DD-r2SCANH predicts that tetragonal AgInSiTe4 in I-4, #82 has a calculated lowest direct bandgap of 2.026 eV. LMBJ gives Ba3Sr4O7 in Immm (-3.6% uniaxial strain along [001]) a calculated lowest direct bandgap of 4.138 eV. optB88-vdW gives rhombohedral Rb2PbGeBr6 in R-3, #148 (at p = 3 GPa) a calculated lowest direct bandgap of 1.423 eV. HSE06 gives cubic aluminum nitride in Fm-3m, #225 (-1% (111) biaxial strain) a calculated lowest direct bandgap of 7.545 eV. When AlN (F-43m) is measured, the smallest direct gap is 5.93 eV (film, spectroscopic ellipsometry).